Simulation summary

Sc2YLaO6 (Cm), +1.5% uniaxial deformation along [100]
functional: r²SCAN
lattice parameter a: 13.67 Å
lattice parameter b: 3.490 Å
length of lattice vector c: 6.378 Å
density: 5.112 g/cc
average nearest-neighbour interatomic distance: 2.106 Å
shortest center-to-vertex distance in the Y coordination polyhedron: 2.222 Å

LaAgO3 (Pm-3m), at 5 GPa
functional: r²SCAN
lattice parameter a: 4.022 Å
density: 7.523 g/cc
average nearest-neighbour interatomic distance: 2.178 Å
shortest center-to-vertex distance in the Ag coordination polyhedron: 2.011 Å
longest center-to-vertex distance in the Ag coordination polyhedron: 2.011 Å
dilatation ΔV/V: -2.782 %

B27 iron monoboride, biaxial ε∥ = +2%, (001) plane
functional: GGA-PBE
lattice parameter a: 5.552 Å
lattice parameter b: 3.007 Å
length of lattice vector c: 3.948 Å
density: 6.717 g/cc
average nearest-neighbour interatomic distance: 1.970 Å
shortest center-to-vertex distance in the B coordination polyhedron: 1.808 Å
experiment: FeB (Pnma): a = 5.502, b = 2.948, c = 4.06 Å (300 K, diffraction, on the paper's own axes); unstrained FeB (Pnma): density 6.75 g/cm³

CsCl-type ZnAg, +1% uniaxial deformation along [111]
functional: r²SCAN
lattice parameter a: 3.148 Å
density: 9.226 g/cc
average nearest-neighbour interatomic distance: 2.719 Å
shortest center-to-vertex distance in the Ag coordination polyhedron: 2.719 Å
longest center-to-vertex distance in the Ag coordination polyhedron: 2.748 Å
mean transverse normal strain: -0.227 %
experiment: unstrained ZnAg (CsCl type, Pm-3m): a = 3.156 Å

beta-germanium nitride (P63/m), biaxial ε∥ = +2%, (0001) plane
functional: GGA-PBE
lattice parameter a: 8.292 Å
length of lattice vector c: 3.090 Å
density: 4.944 g/cc
average nearest-neighbour interatomic distance: 1.867 Å
shortest center-to-vertex distance in the Ge coordination polyhedron: 1.865 Å
longest center-to-vertex distance in the Ge coordination polyhedron: 1.891 Å
experiment: unstrained Ge3N4 (rhombohedral, R-3): density 5.25 g/cm³ (pycnometry); unstrained Ge3N4 (β, P63/m): a = 8.028, c = 3.077 Å

CoPd (P4/mmm), -1% biaxial strain in the (001) plane
functional: GGA-PBEsol
lattice parameter a: 2.603 Å
length of lattice vector c: 3.728 Å
density: 10.87 g/cc
average nearest-neighbour interatomic distance: 2.603 Å
shortest center-to-vertex distance in the Pd coordination polyhedron: 2.603 Å
longest center-to-vertex distance in the Pd coordination polyhedron: 2.619 Å

VAlSe2Te2, 2D sheet
functional: GGA-PBEsol
lattice parameter a: 3.294 Å
lattice parameter b: 6.555 Å
average nearest-neighbour interatomic distance: 2.544 Å
thickness between the outermost atoms: 3.331 Å

InGaSeTe (P-3m1)
functional: PBE+D3(BJ)
lattice parameter a: 4.045 Å
length of lattice vector c: 16.69 Å
density: 5.494 g/cc
average nearest-neighbour interatomic distance: 2.638 Å
shortest center-to-vertex distance in the In coordination polyhedron: 2.622 Å
longest center-to-vertex distance in the In coordination polyhedron: 2.803 Å

Sn2AuCu2Ag (I4mm), at 1.5 GPa
functional: GGA-PBEsol
lattice parameter a: 4.087 Å
length of lattice vector c: 12.59 Å
density: 10.57 g/cc
average nearest-neighbour interatomic distance: 2.659 Å
shortest center-to-vertex distance in the Cu coordination polyhedron: 2.617 Å
longest center-to-vertex distance in the Cu coordination polyhedron: 2.890 Å

Bi2Sn4Cu5Au (Cm), biaxial ε∥ = -2.25%, (001) plane
functional: r²SCAN
lattice parameter a: 21.85 Å
lattice parameter b: 4.152 Å
length of lattice vector c: 5.241 Å
density: 9.829 g/cc
average nearest-neighbour interatomic distance: 2.651 Å
shortest center-to-vertex distance in the Au coordination polyhedron: 2.614 Å

Al5P4As (Imm2)
functional: GGA-PBEsol
lattice parameter a: 3.900 Å
lattice parameter b: 19.49 Å
length of lattice vector c: 5.507 Å
density: 2.648 g/cc
average nearest-neighbour interatomic distance: 2.376 Å
shortest center-to-vertex distance in the As coordination polyhedron: 2.433 Å

Y4Ni13C4 (Cmmm)
functional: GGA-PBE
lattice parameter a: 11.73 Å
lattice parameter b: 11.98 Å
length of lattice vector c: 3.858 Å

AgCo2La7 (P4/mbm)
functional: GGA-PBE
lattice parameter a: 12.36 Å
length of lattice vector c: 3.841 Å

GeHf2O6 (C222), -1% biaxial strain in the (100) plane
functional: GGA-PBE
lattice parameter a: 6.158 Å
lattice parameter b: 10.09 Å
length of lattice vector c: 6.504 Å
density: 4.320 g/cc
average nearest-neighbour interatomic distance: 1.849 Å
lattice strain perpendicular to the (100) planes: 1.377 %

GdPd2Ga (Pnma)
functional: PBE+U
lattice parameter a: 7.442 Å
lattice parameter b: 7.189 Å
length of lattice vector c: 5.673 Å

Hf2Sn2S7Te (Cm), at 2 GPa
functional: r²SCAN
lattice parameter a: 12.71 Å
lattice parameter b: 7.366 Å
length of lattice vector c: 7.302 Å
density: 5.537 g/cc
average nearest-neighbour interatomic distance: 2.549 Å
shortest center-to-vertex distance in the Te coordination polyhedron: 2.807 Å